Simulation summary

DFT (r2SCAN) predicts that VAu (space group P4/mmm) has a volumetric mass density of 13.53 g/cm3 and a longest center-to-vertex distance in the Au coordination polyhedron of 2.813 angstrom.
DFT (r2SCAN) predicts that Cd₄BeS₅ (space group R3m) has a volumetric mass density of 4.428 g/cm3, an avg. NN distance r_NN of 2.410 angstrom, an a of 4.008 angstrom, a c of 50.06 angstrom and an avg. NN distance at the Be site (4 neighbors) of 2.302 angstrom.
hybrid DFT (HSE06) gives BaNa2GeSSe3 (space group P1) a volumetric mass density of 4.115 g/cm3, an avg. NN distance r_NN of 2.573 angstrom, an a of 7.288 angstrom, a b-axis lattice constant of 7.296 angstrom and a c of 7.966 angstrom.
DFT (PBEsol) predicts that C₃H₉Br₂IO (space group C2/c) has a volumetric mass density of 2.527 g/cm3, an avg. NN distance r_NN of 1.426 angstrom, an a of 14.89 angstrom, a b-axis lattice constant of 9.284 angstrom, a c of 14.79 angstrom and a lattice angle β of the conventional cell of 116.5 deg.
DFT (r2SCAN) predicts that In₄BPAs₄ (space group Imm2) has a volumetric mass density of 5.397 g/cm3, an avg. NN distance r_NN of 2.493 angstrom, an a of 4.046 angstrom, a b-axis lattice constant of 4.067 angstrom, a c of 29.94 angstrom and an avg. NN distance at the In site (4 neighbors) of 2.593 angstrom.
DFT (PBEsol) gives ErOH (space group F4̄3m) a volumetric mass density of 8.791 g/cm3, an avg. NN distance r_NN of 2.244 angstrom, an a of 5.183 angstrom and an avg. NN distance at the Er site (8 neighbors) of 2.244 angstrom. As measured, it has a = 5.246 Å (295 K, neutron powder diffraction).
HSE06+D3 predicts that AlBr₂I (space group C2/m) has a volumetric mass density of 4.219 g/cm3, an avg. NN distance r_NN of 2.559 angstrom, an a of 6.400 angstrom, a b-axis lattice constant of 11.66 angstrom, a c of 6.842 angstrom and a lattice angle β of the conventional cell of 104.7 deg.
DFT (r2SCAN) gives Mg₇S₅Se₂ (space group R3̄m) a volumetric mass density of 3.164 g/cm3, an avg. NN distance r_NN of 2.626 angstrom, an a of 3.727 angstrom, a c of 63.92 angstrom and an avg. NN distance at the Mg site (6 neighbors) of 2.636 angstrom.